| Compound | Symmetry | Case | experimental value | Functional | Computed band gap [eV] |
|---|---|---|---|---|---|
| WTiS2Se2 | P-6m2 | - | - | optB88-vdW | 0.00 |
| IrNbS | Pmn21 | - | - | HSE06@PBE | 0.97 |
| chromium(III) fluoride | No. 167 | +3.6% biaxial strain in the (0001) plane, other dimensions held | - | PBEsol+U | 2.58 |
| ordered Ge₀.₅Si₂.₅N₄ | No. 6 | -1.6% biaxial strain in the (001) plane | - | HSE06@PBE | 5.72 |
| barium vanadium sulfide | No. 194 | +3% shear strain between [0001] and [1-100] | - | optB88-vdW | 0.00 |
| cesium silver indium chloride double perovskite | No. 225 | +1.5% biaxial strain in the (001) plane | - | PBE0@PBE | 2.93 |
| ordered Ga₀.₅Al₀.₅Sb | No. 115 | - | - | PBE0 | 1.73 |
| Rb₂PbSnIBr₅ | No. 47 | - | - | vdW-DF-C09 | 0.67 |
| SiGe | Pmna | - | Si0.5Ge0.5 (alloy, amorphous): optical gap = 1.43 eV (film, hydrogenated a-Si,Ge:H, about 50 at.% Ge, magnetron sputtered, Tauc plot) | r2SCAN | 0.65 |
| CoNi₂Al₃ | No. 11 | - | - | LAK | 0.00 |
| Zn₃SSeTe | No. 156 | +0.75% biaxial strain in the (0001) plane | - | GW (G0W0 from PBE) | 0.86 |
| ordered In₀.₇₅Al₀.₂₅Sb | No. 25 | +1.5% biaxial strain in the (100) plane, other dimensions held | - | optB88-vdW | 0.00 |
| MnZnS₂ | No. 8 | +2% biaxial strain in the (010) plane | - | LDA | 0.78 |
| MnFe₂Co₂ | No. 69 | +2.25% biaxial strain in the (001) plane, other dimensions held | - | PBEsol | 0.00 |
| HgZn₃S₂Se₂ | No. 38 | +1% biaxial strain in the (010) plane | - | PBEsol | 0.62 |
| Cd₃S₂Se | No. 156 | - | - | PBE0@PBE | 2.22 |
| A15 trimolybdenum silicide | - | -1% biaxial strain in the (110) plane | unstrained Mo3Si (Pm-3n): band gap = 0 eV (a metal, no gap) | PBE | 0.00 |
| RbLaAu4O8 | I-4 | - | - | WC | 1.50 |
| ordered Ga₀.₅Al₀.₅N | No. 156 | - | - | PBE | 2.60 |
| ScGa₂AlO₆ | No. 146 | - | - | PBEsol | 4.11 |
| sodium bismuthate | No. 161 | - | NaBiO3 (R-3): band gap = 2.53 eV | B3LYP | 1.97 |
| chalcopyrite In₀.₅Ga₀.₅P | - | +1.5% biaxial strain in the (001) plane | unstrained In0.5Ga0.5P (alloy, F-43m): band gap = 1.9 eV (295 K) | HSE06@PBE | 1.73 |
| HfWO4 | C2/m | - | - | HSE06 | 0.00 |
| Ni₃Pb₂S₂ | No. 166 | - | - | AM05 | 0.00 |